How well do first-principles methods describe Sr3SmRhO6 (R-3c)?

Lattice constant c. Calculations give 11.36 Å with DFT-PBEsol. In the lab it is 11.481 Å (powder X-ray diffraction).

Lattice constant a. Calculations give 9.726 Å with DFT-PBEsol. Measurements give 9.786 Å (powder X-ray diffraction).